At the PET-OMat-S (machine-learned potential) level, TaScBa2O6 [P4/mmm] (-3.6% biaxial strain in the (001) plane) shows a volume of 13.8 Å³ per atom.
According to revPBE, SnBaF6 [R-3] (remark: doubtful: it relaxed to a cell whose proportions differ from the given one's by over 8%) has a volume of 20.0 Å³ per atom.
According to DFT (PBE), TaZr [P4/mmm] has a volume of 20.5 Å³ per atom.
At the GFN1-xTB (tight binding) level, CSi3 [P3m1] (+2.4% biaxial strain in the (0001) plane) shows a volume of 16.8 Å³ per atom.
At the RPBE level, CrAgO2 [P2/m] (remark: doubtful) shows a mean electron mass of 0.85 electron masses.
At the DFT (LDA) level, elpasolite InNaCs2F6 shows a volume of 16.3 Å³ per atom. In the lab, it shows a volume of 17.65 Å³/atom (diffraction).
At the DFT (r2SCAN) level, TiZrPb2O6 [I4mm] (-1.6% biaxial strain in the (001) plane) (remark: doubtful) shows a lattice constant c of 8.649 Å, a shortest distance from Zr to its first shell of neighbours of 1.930 Å, a longest distance from Zr to its first shell of neighbours of 2.548 Å and a strain normal to the (001) plane of 3.397 %.
According to MACE-MPA-0 (machine-learned potential), GaSc2Y3N6 [P3m1] (+1.6% biaxial strain in the (11-20) plane) has an energy relative to the unstrained cell of 6.831 meV/atom and a mean in-plane stress, positive in tension of 4.309 GPa.
At the PET-OMat-S (machine-learned potential) level, Al2Nb3Ti3C4 [P-3m1] shows a volume of 13.3 Å³ per atom.
According to hybrid DFT (HSE06), K2OsCl3Br3 [Fmm2] has a largest spin moment on one atom of 1.618 μB.
At the SCAN level, Al3NiRu [I4mm] (+2% biaxial strain in the (110) plane) shows a density of states within about 0.2 eV of the Fermi level of 0.297 states/eV per atom.
According to PET-OMAD-S (machine-learned potential), TiHfSiGe [Pmm2] has a bulk modulus of 123 GPa.